According to GGA-PBEsol, NaMnGe2O6 (C2/c) has an atomic volume of 12 A^3/atom.
At the r²SCAN level, ThOs2Ge2 (P4/nmm) shows an atomic volume of 18 A^3/atom.
At the r2SCAN+rVV10 level, tetragonal LiInI4 (lithium tetraiodoindate) (I-4) shows an atomic volume of 40 A^3/atom. Experiment gives LiInI4 (P21/c) a volume of 40.04 Å³/atom (diffraction).
According to r²SCAN, ilmenite-type NaMgCl3 has an atomic volume of 23 A^3/atom.
At the r2SCAN+rVV10 level, orthorhombic CdPoO3 (Pna2_1) shows an atomic volume of 14 A^3/atom.
According to GGA-PBE, Cs2CrCl4 (I41md) has an atomic volume of 35 A^3/atom.
According to r²SCAN, LaTiOsO6 (Cmm2) has an atomic volume of 13 A^3/atom.
According to r²SCAN, YAu2Al2 (C2/m) (no spin) has an atomic volume of 21 A^3/atom.
According to r2SCAN+rVV10, tetragonal MoO2F (P4/mmm) has an atomic volume of 14 A^3/atom.
According to r2SCAN+U, tetragonal La2NiO4 (P4/nmm) has an atomic volume of 14 A^3/atom. When La2NiO4 (Cmce) is measured, the volume is 13.39 Å³/atom (diffraction).
At the GGA-PBE level, monoclinic LuSc3O6 (C2/c) shows an atomic volume of 13 A^3/atom.
According to r²SCAN, tetragonal CaI2 (calcium iodide) (P4_2/m) has an atomic volume of 59 A^3/atom.
According to r²SCAN, monoclinic NaAsTe2 (Cc) has an atomic volume of 33 A^3/atom.
At the r2SCAN+U level, BaMnSi2O6 (I4/m) shows an atomic volume of 15 A^3/atom.
At the GGA-PBE level, tetragonal Mn2Rh2N (I4/mmm) shows an atomic volume of 12 A^3/atom.
According to r²SCAN, orthorhombic Gd2Pt (Pnma) has an atomic volume of 26 A^3/atom. Measurements on it find a volume of 25.52 Å³/atom (diffraction).
At the r²SCAN level, monoclinic CsLiF2 (C2/c) shows an atomic volume of 18 A^3/atom. Experimentally, it has a volume of 17.88 Å³/atom (diffraction).
At the r2SCAN+D4 level, NbI4 (Cmc21) shows an atomic volume of 37 A^3/atom.
According to r²SCAN, Li2VN2 (Ibam) has an atomic volume of 11 A^3/atom.
At the r²SCAN level, rhombohedral K3Na2Mn2I9 (R3) shows an atomic volume of 49 A^3/atom.
According to r²SCAN, orthorhombic barium disilicide has an atomic volume of 29 A^3/atom. As measured, BaSi2 (Pnma) has a volume of 29.03 Å³/atom (diffraction).
According to r²SCAN, CsCl-type GdRh has an atomic volume of 20 A^3/atom. In experiments on it, the volume is 20.27 Å³/atom (diffraction).
At the r²SCAN level, orthorhombic KLiZrF6 (Cmcm) shows an atomic volume of 15 A^3/atom.
According to r²SCAN, monoclinic BaGe2 (barium digermanide) (C2) has an atomic volume of 31 A^3/atom. In experiments on BaGe2 (I41/amd), the volume is 27.93 Å³/atom (diffraction).